DFT results

LDA run on hexagonal AlBAs₂ (P6̄m2) finished: volume = 22.3 Å³/atom
r2SCAN+rVV10 run on monoclinic As₂Te₃ (C2/m) finished: volume = 29.2 Å³/atom; vs experimental value: volume 28.35 Å³/atom (300 K, diffraction)